DFT results

PbSiGe2 in R3m / PBEsol+SOC (remark: doubtful: it includes the strain energy of another functional's geometry) / formation energy per atom: 0.26 eV per atom
BiTe3 (bismuth telluride) in R3m / PBE+D3(BJ) / volume per atom: 32.4 Å³/atom
LaBiAl2O6 (lanthanum bismuth aluminum oxide) in P4/mmm / WC (remark: doubtful: it includes the strain energy of another functional's geometry) / formation energy per atom: -2.74 eV per atom
YScN2 (yttrium scandium nitride) in P4/mmm, applied [001]–[110] shear of +5.4% / WC / energy difference ΔE with respect to the unstrained lattice: 16.73 meV atom⁻¹ / shearing stress: 7.696 GPa
ordered Ge0.75Si0.25 in P-4m2 / DFT-PBEsol / volume per atom: 22.2 Å³/atom
VW in I41/amd / DFT-PBEsol / N(E) within ~0.2 eV of E_F: 0.909 states/eV per atom
ReMoO6 (rhenium molybdenum oxide) in P4mm, constrained to the WMoO6 lattice / DFT-PBEsol / N(E) within ~0.2 eV of E_F: 0.196 states/eV per atom
gray selenium (Se), biaxially strained by +0.8% in the (0001) plane / PET-MAD-S 1.6+D3(BJ) (machine-learned potential) (remark: doubtful: it relaxed to a cell whose proportions differ from the given one's by over 8%) / volume per atom: 28.0 Å³/atom [measured: unstrained Se (P3121): volume = 27.26 Å³/atom (diffraction)]
YScAlN3 (yttrium scandium aluminum nitride) in Imm2 / PET-OMat-S (machine-learned potential) (remark: without LO-TO splitting) / top zone-centre optical mode: 595 cm-1
ScInAlN3 (scandium indium aluminum nitride) in P3m1 / DFT-PBE / volume per atom: 11.1 Å³/atom
ordered CsPbBr1.5I1.5 in Pmm2 / DFT-PBE / conduction-band effective mass: 0.26 mₑ
ordered Ba0.5Sr0.5VO3 in P-6m2, spin-polarized, FM / DFT-PBEsol / volume per atom: 12.9 Å³/atom
LiScF4 (lithium scandium fluoride) in R-3m, at 6 GPa / PET-MAD-S 1.6 (machine-learned potential) / volume per atom: 10.2 Å³/atom
layered perovskite Sr2MoO4 in I4/mmm, at 6 GPa / DFT-PBEsol / ΔV/V_0: -3.593 %
W2MoS3Se3, two-dimensional (2D) nanosheet, uniaxial strain of +2.4% in the sheet plane, transverse to the shortest primitive vector / DFT-r2SCAN / lattice parameter a: 3.235 Å / b-axis length: 17.27 Å / average nearest-neighbor distance ⟨d_NN⟩: 2.451 Å / height difference Δz between the highest and lowest atoms: 3.376 Å / minimum first-shell coordination distance d_min of Se: 2.529 Å / largest Se–ligand distance in the first coordination shell: 2.568 Å
BaMgS2 in R-3m / DFT-PBE / directionally averaged hole effective mass (harmonic mean): 0.468 mₑ
Sc2S2Se in P-3m1 / PBE+D3(BJ) / calculated E_g^dir: 1.577 eV
GaInPSb in Pmm2, -1% biaxial strain in the (001) plane / DFT-PBE / energy difference ΔE with respect to the unstrained lattice: 1.506 meV atom⁻¹ / mean in-plane stress σ_∥ (positive = tensile): -0.831 GPa
V2MnCoAs2 (vanadium manganese cobalt arsenide) in R3m / DFT-PBE / calculated E_g^dir: 0.175 eV
ordered Ga0.4Al0.6P0.4As0.6 in R3m / GFN1-xTB (tight binding) / Voigt–Reuss–Hill shear modulus: 32.57 GPa / modulus of elasticity (Hill average): 83.77 GPa / elastic stiffness constant C11: 116.0 GPa / elastic stiffness constant C12: 43.60 GPa / elastic stiffness constant C13: 36.03 GPa / elastic stiffness constant C33: 124.3 GPa
ScInSi2O7 in C2, at 3 GPa / optB88-vdW / conduction-band effective mass: 0.54 mₑ
Sb2AlP3 in P-6m2 / DFT (LDA) / calculated electronic band gap: 0.00 eV
SrPbSi2O6 in P4/mmm / DFT-PBE / calculated E_g^dir: 3.127 eV
ordered Ga0.5In0.5As0.5Sb0.5 in C2/m / DFT-PBEsol / N(E) within ~0.2 eV of E_F: 0.378 states/eV per atom / Fermi velocity averaged over the Fermi surface: 10.39 10⁵ m/s
LuInGa2O6 (lutetium indium gallium oxide) in P-3m1 / DFT-PBE / volume per atom: 12.3 Å³/atom
cubic InP in F-43m, biaxially strained by -2% in the (001) plane / HSE06@PBE / calculated electronic band gap: 1.10 eV [measured: unstrained InP (F-43m): band gap = 1.34 eV (298 K)]
Ca2ZnO2Cl2 in I4/mmm / DFT-PBEsol (remark: doubtful) / conduction-band effective mass: 0.76 mₑ
Li3Ag3Sn2 in Pmm2, -1% biaxial strain in the (001) plane / DFT-PBE / volume per atom: 18.2 Å³/atom
BaPb2S3 (barium lead sulfide) in P-3m1 / DFT-PBEsol / Voigt–Reuss–Hill shear modulus: 28.85 GPa / modulus of elasticity (Hill average): 73.69 GPa / elastic stiffness constant C11: 90.63 GPa / elastic stiffness constant C12: 29.81 GPa / elastic stiffness constant C13: 43.87 GPa
L12 Pd3Fe in Pm-3m / DFT-r2SCAN (remark: doubtful) / Fermi velocity averaged over the Fermi surface: 3.597 10⁵ m/s
LuGa2AlS6 (lutetium gallium aluminum sulfide) in R3, biaxially strained by +3% in the (0001) plane / rev-vdW-DF2 / directionally averaged hole effective mass (harmonic mean): 0.670 mₑ
In4Se3S in P3m1 / DFT-HSE06 / calculated electronic band gap: 1.23 eV